* MnK6Se4 (space group P6_3mc), nonmagnetic calculation: PBEsol a-axis length 10.10 Å, length of lattice vector c 7.816 Å, theoretical density 2.911 g/cm³, mean nearest-neighbor separation 2.841 Å [experiment: MnK6Se4 (P63mc): a = 10.263, c = 7.885 Å (diffraction)]
* GeSi5 (space group I-4m2): r2SCAN wavenumber of the lowest-lying optical phonon at the Brillouin zone centre (negative if imaginary) 124.2 cm⁻¹
* rock salt nickel oxide, ε_biax = +1.5% in the (001) plane: LDA (remark: not the ground state) net magnetization 0.0 μB per atom
* ordered Sn0.25Si0.75 (space group R3m): GFN1-xTB (tight binding) (remark: without LO-TO splitting) top zone-centre optical mode 458 cm⁻¹
* AlGa2As2Sb (space group P3m1): WC (remark: doubtful: it includes the strain energy of another functional's geometry) ΔHf -0.3 eV/atom
* CdSnSe2 (space group P4/mmm): MS2 volume 24 A^3/atom
* Pd2GeSi (space group P21), -0.8% biaxial strain in the (001) plane: rev-vdW-DF2 calculated E_gap 0.0 eV
* NiFeB2 (space group Amm2), uniaxial strain ε = -1.5% along [100]: PET-OMat-S (machine-learned potential) volume 8 A^3/atom
* disilicon dinitride oxide (space group Cmc2_1), ε_biax = +2% in the (100) plane: CHGNet 0.3.0 (machine-learned potential) volume 13 A^3/atom [experiment: unstrained Si2N2O (Cmc21): volume 11.82 Å³/atom (diffraction)]
* Zn6HfSrGe3 (space group P-6): PET-OMat-S (machine-learned potential) ΔHf -0.2 eV/atom
* Zr2NO (space group R-3m): LDA calculated E_gap 0.0 eV
* GeSn2C2 (space group Imm2): rev-vdW-DF2 a-axis length 2.991 Å, b-axis lattice constant 3.006 Å, length of lattice vector c 39.07 Å, theoretical density 6.316 g/cm³, mean nearest-neighbor separation 2.131 Å, shortest C–X distance (X in the first shell) 1.702 Å
* Sn2CuAuNi4 (space group R-3m): PBE D(E) averaged from about 0.2 eV below to about 0.2 eV above EF 0.569 states/eV per atom
* MoTa2 (space group P-3m1): PET-OMAD-S (machine-learned potential) G_Hill 60.62 GPa, E_Hill 165.3 GPa, elastic stiffness c11 280.4 GPa, elastic stiffness c12 163.4 GPa, elastic stiffness c13 170.9 GPa, elastic stiffness c33 245.7 GPa
* high tridymite (silica): r2SCAN a-axis length 5.236 Å, length of lattice vector c 8.542 Å, theoretical density 1.968 g/cm³, mean nearest-neighbor separation 1.603 Å [experiment: a = 5.05, c = 8.26 Å (tridymite, single crystal, hexagonal), density 2.2 g/cm³ (high tridymite, given as specific gravity)]
* rammelsbergite (nickel diarsenide) (space group Pnnm), uniaxial strain ε = +2.4% along [010]: PET-OMat-S (machine-learned potential) energy relative to the unstrained structure 5.942 meV/atom, axial stress under uniaxial loading (tensile positive) 4.885 GPa